Computed values

In the lab, ZnO (P63mc) shows a saturation moment per atom of 0.0045 μB (298 K, defect-induced, 480 nm sputtered oxygen-tuned film; thicker films diamagnetic, SQUID magnetometry). With HSE, we obtain for ZnO (space group Pbca) a magnetic moment of 0.0 Bohr magnetons per atom.

As measured, ScNi4Sn (F-43m) has a volume of 13.67 Å³/atom (diffraction). Calculations on ScNi4Sn (space group F-43m, No. 216) with GGA-PBEsol yield a volume per atom of 13 Å^3/atom.

With r²SCAN, we obtain for Ti4MoC5 (space group R-3m, No. 166) a volume per atom of 10 Å^3/atom.

With r²SCAN, we obtain for MnAlB (space group Cmcm, No. 63) a ρ_calc of 4.89 g/cm3, a formation energy ΔE_cp relative to the most competing phases of 32 meV per atom, an E_coh of 4.64 eV atom⁻¹ and a total density of states (TDOS) at E_F of 0.26 per eV per atom.

With r²SCAN, we obtain for CoPd2 (space group Immm) a volume per atom of 14 Å^3/atom.

With r²SCAN+rVV10, we obtain for Li2Cr2O7 (lithium dichromate) (space group Fdd2, No. 43) a magnetic moment of 0.0 Bohr magnetons per atom.

With r²SCAN, we obtain for a neutral O vacancy in NiV3O6 (space group R3, No. 146) a change in total supercell magnetisation on introducing a vacancy of 2 Bohr magnetons.

With HSE, we obtain for Sr10Sb2Te7 (space group I-4m2, No. 119) a calculated E_gap of 1.0 eV.

In experiments on La2Mo3O12 (crystalline La2Mo3O12 with isolated MoO4 tetrahedra, C2/c), the band gap is 3.6 eV (powder, diffuse reflectance). With PBE0, we obtain for La2Mo3O12 (lanthanum(III) molybdate) (space group P-421m, No. 113) an E_g^PBE0 of 5.98 eV.

With GGA-PBEsol, we obtain for Fe3Sn2Ge (space group P6/mmm, No. 191) an E_f of -0.1 eV atom⁻¹.

With GGA-PBEsol, we obtain for Sc7Pd39BeSn8Si (space group Imm2, No. 44) a magnetic moment of 0.0 Bohr magnetons per atom.

Calculations on Y11Ga20AsO48 (space group P1, No. 1) with r²SCANh yield an E_f of -2.7 eV atom⁻¹.

With r²SCAN, we obtain for Li2Pt2Ga3Si (space group P-4m2, No. 115) a shear modulus of 38 GPa and a modulus of elasticity of 104 GPa.

With r²SCAN+rVV10, we obtain for Ca2GeSe4 (space group Pnma, No. 62) a magnetic moment of 0.0 Bohr magnetons per atom.

With the study of a defect (r²SCAN+rVV10, against HSE06's band edges, with one trapped carrier's self-interaction removed), we obtain for P at the S position in Li2Mg2Hg3Al2S9 (space group P1, No. 1) a defect formation enthalpy at mid-gap E_F under the growth conditions most favourable to the defect of 1.26 eV.

With r²SCAN, we obtain for Co2HfAl (space group Fm-3m, No. 225) a ρ_calc of 9.80 g/cm3, a formation energy ΔE_cp relative to the most competing phases of -79 meV per atom, an E_coh of 5.41 eV atom⁻¹ and a total density of states (TDOS) at E_F of 0.23 per eV per atom.

With r²SCAN+rVV10, we obtain for BaIr2P2 (space group P3221, No. 154) a bulk modulus B_0 of 141 GPa.

With r²SCAN, we obtain for Ba3(O2)4 (space group C2/m) a magnetic moment of 0.0 Bohr magnetons per atom.

When NiMoO4 (P2/c) is measured, the band gap is 1.7 eV (polycrystal, 295 K, optical reflectance edge). Calculations on wolframite-type nickel molybdate with HSE yield a calculated E_gap of 3.2 eV.

With rev-vdW-DF2, we obtain for NH4Mo5S10·2NH3 (space group Pm) a ρ_calc of 3.47 g/cm3, a formation energy ΔE_cp relative to the most competing phases of 17 meV per atom and a total density of states (TDOS) at E_F of 0.37 per eV per atom.

With HSE, we obtain for Na2HfTe3 (space group C2/m, No. 12) a calculated E_gap of 1.6 eV.

Calculations on the (1 1 2) surface plane of Na3LiBa4Te4F4 (space group P-42m, No. 111) with r²SCAN+rVV10 yield a surface energy of 0.5 J m-2.

With r²SCAN, we obtain for the (1 1 -1) surface plane of ScTiCo2Si2 (space group P21/c, No. 14) a surface energy of 2.1 J m-2.

Calculations on Mn2Co3Pd7 (space group P-3m1, No. 164) with r²SCAN yield a maximum local moment m_max of 4.05 Bohr magnetons, a magnetisation μ_0M of 1.10 T, a magnitude of the spin polarization at the Fermi level of 51 % and an energy by which FM order is favored over the best competing order of 6 meV per magnetic atom.